| Formula | Space group | Functional | Result | observed |
|---|---|---|---|---|
| Zr<sub>10</sub>Si<sub>3</sub>Sb<sub>3</sub> | P-62m, hexagonal | r2SCAN | antimony 5p occupation number per atom 3.5; occupied Sb 5p band centre relative to E<sub>F</sub> -4.01 eV | - |
| VNi<sub>15</sub>In<sub>4</sub> | P4/mmm, tetragonal | r2SCAN | density of states at the Fermi level 0.59 per eV per atom | - |
| In2Ti2O7 | C2/m | r2SCAN | shortest Ti–O bond length 1.80 Å; shortest In–O bond length 2.12 Å | - |
| TlPbYF6 | P42nm | r2SCAN | thallium 6s occupation number per atom 1.9; mean energy of the filled thallium 6s states measured from the valence band edge -1.88 eV; thallium 6p occupation number per atom 0.4; mean energy of the filled thallium 6p states measured from the valence band edge -3.02 eV; lead 6s occupation number per atom 1.9; mean energy of the filled lead 6s states measured from the valence band edge -4.69 eV | - |
| BaSr2WO6 | P21/c | r2SCAN | hole effective mass at 7° from the c* axis 3.3 m0; m<sub>h</sub>* along b 5.0 m0; hole effective mass at 7° from the a axis 8.7 m0 | - |
| Sc<sub>2</sub>Ir<sub>3</sub>Si<sub>4</sub> | Cmce, orthorhombic | r2SCAN | principal component of the electric field gradient at the scandium site -2.95 ×10²¹ V/m²; (V<sub>xx</sub> − V<sub>yy</sub>)/V<sub>zz</sub> at the Sc site 0.56; abs(C<sub>Q</sub>) for Sc 15.7 MHz; max. NQR freq. (Sc) 3.25 MHz | - |
| SrPaNb<sub>2</sub>O<sub>8</sub> | I-4, tetragonal | HSE06 | computed smallest direct gap 2.33 eV | - |
| ScNbSi<sub>2</sub> | P2/c, monoclinic | r2SCAN | partial DOS of Sc 3d states at E<sub>F</sub> per eV and Sc atom 0.48; partial DOS of Nb 4d states at E<sub>F</sub> per eV and Nb atom 0.73; partial DOS of Si 3p states at E<sub>F</sub> per eV and Si atom 0.093 | - |
| Y<sub>3</sub>Ag<sub>2</sub>Au | P-3m1, trigonal | r2SCAN | density of states at the Fermi level 0.59 per eV per atom | - |
| TaSb<sub>3</sub>S<sub>8</sub> | R-3m, rhombohedral | r2SCAN+rVV10 | average volume of tantalum atoms by Bader partitioning 12.3 Å³; average volume of antimony atoms by Bader partitioning 17.4 Å³; average volume of sulfur atoms by Bader partitioning 27.3 Å³ | - |
| La<sub>3</sub>IrSi<sub>2</sub> | Pnma, orthorhombic | r2SCAN | partial DOS of La 5d states at E<sub>F</sub> per eV and La atom 0.36; partial DOS of La 4f states at E<sub>F</sub> per eV and La atom 0.043; partial DOS of Ir 5d states at E<sub>F</sub> per eV and Ir atom 0.17; partial DOS of Si 3p states at E<sub>F</sub> per eV and Si atom 0.17 | - |
| LaThN<sub>2</sub>I | P2<sub>1</sub>/m, monoclinic | r2SCAN+rVV10 | E<sub>form</sub> -1.91 eV/atom | - |
| YPdAg | I4mm, tetragonal | r2SCAN | partial DOS of Y 4d states at E<sub>F</sub> per eV and Y atom 0.89; partial DOS of Pd 4d states at E<sub>F</sub> per eV and Pd atom 0.12; partial DOS of Ag 4d states at E<sub>F</sub> per eV and Ag atom 0.024 | - |
| Ti<sub>9</sub>S<sub>2</sub> | I4<sub>1</sub>/amd, tetragonal | r2SCAN | avg. Bader charge (Ti) 0.42 e; avg. Bader charge (S) -1.91 e | - |
| RaNbF6 | C2/m | r2SCAN | conduction-band density-of-states effective mass 6.7 m0; effective conduction band density of states (300 K) 4.3e+20 cm⁻³; energy difference from the first conduction band to the next with the same spin 0.03 eV; energy separation to the opposite-spin conduction band minimum 0.45 eV; m<sub>h</sub>* 49 m0; hole DOS mass m<sub>dh</sub> 22 m0 | - |
| Mn<sub>3</sub>Ni<sub>3</sub>As<sub>2</sub>P | P-62m, hexagonal | r2SCAN+SOC | anisotropy constant K 0.41 MJ/m³; E<sub>MCA</sub> 0.10 meV per magnetic atom | - |
| Sc3CrB7 | Cmcm | r2SCAN | G-modulus 192 GPa; tensile modulus 432 GPa; Poisson's ratio ν 0.13; mass density 3.97 g/cm3; bulk modulus of elasticity 192 GPa; universal anisotropy index A^U 0.08 | - |
| Hf<sub>2</sub>CrPd | P4/mmm, tetragonal | r2SCAN | V/N 17.4 Å³/atom | - |
| CaHfPd<sub>6</sub> | P4/mmm, tetragonal | r2SCAN | abs(C<sub>Q</sub>) for Hf 127 MHz; max. NQR freq. (Hf) 27.2 MHz | - |
| Mg<sub>6</sub>GaSn<sub>2</sub> | Immm, orthorhombic | r2SCAN | N(E<sub>F</sub>) with SOC 0.29 per eV per atom | - |
| Au<sub>5</sub>Sb | P4/mmm, tetragonal | r2SCAN | avg. Bader charge (Au) -0.13 e; avg. Bader charge (Sb) 0.64 e | - |
| KHSi<sub>2</sub>O<sub>5</sub> | Pnma, orthorhombic | r2SCAN | energy spacing of the two uppermost valence bands 0.00 eV | - |
| MnSb2O4 | P42/mbc | HSE06 | maximum absolute site-projected moment within Mn spheres 4.22 μ_B | ordered moment 4.32 μB (for Mn, 5 K, neutron powder diffraction) |
| HfCo<sub>4</sub>Ga<sub>3</sub> | P4/mmm, tetragonal | r2SCAN | modulus of the Co atomic spin moment with SO coupling 1.00 μ_B | - |
| Ca<sub>2</sub>Pd<sub>3</sub>PtSb<sub>4</sub> | P-4m2, tetragonal | r2SCAN | partial DOS of Ca 3d states at E<sub>F</sub> per eV and Ca atom 0.28; partial DOS of Pd 4d states at E<sub>F</sub> per eV and Pd atom 0.24; partial DOS of Pt 5d states at E<sub>F</sub> per eV and Pt atom 0.40; partial DOS of Sb 5s states at E<sub>F</sub> per eV and Sb atom 0.054; partial DOS of Sb 5p states at E<sub>F</sub> per eV and Sb atom 0.44 | - |
| C<sub>4</sub>H<sub>4</sub>N<sub>6</sub> | Fdd2, orthorhombic | r2SCAN+rVV10 shifted to the HSE06 gap | a-axis refractive index at 589 nm 1.63; refractive index along the b axis at 589 nm 1.92; n<sub>c</sub>(589 nm) 1.74 | - |
| UNiRuPt | Pmmm, orthorhombic | r2SCAN | V/N 15.5 Å³/atom | - |
| Ti<sub>4</sub>NbRu<sub>3</sub> | Pmmm, orthorhombic | r2SCAN | plasma frequency 5.10 eV; RMS Fermi velocity 4.68 ×10⁵ m/s; electrical resistivity times electron MFP 9.81 ×10⁻¹⁶ Ω m²; minimum unscreened plasma frequency 4.05 eV; maximum plasma energy ħω_p 5.83 eV; ρλ along the most favorable axis 7.50 ×10⁻¹⁶ Ω m² | - |
| FrNaH<sub>2</sub> | P4/nmm, tetragonal | r2SCAN | energy above the convex hull 3 meV per atom; mass density 4.40 g/cm3; formation energy with SOC -0.237 eV/atom | - |
| MnRhIr3 | Cm | r2SCAN | E<sub>form</sub> -0.19 eV/atom | - |
| ScRhSb | Pnma, orthorhombic | r2SCAN | ε<sub>1</sub> at 633 nm 7.2; ε″(633 nm) 14 | - |
| WMnPt<sub>6</sub> | P4/mmm, tetragonal | r2SCAN | logarithmic volume derivative of the magnetic moment 0.31; bulk modulus of elasticity 253 GPa | - |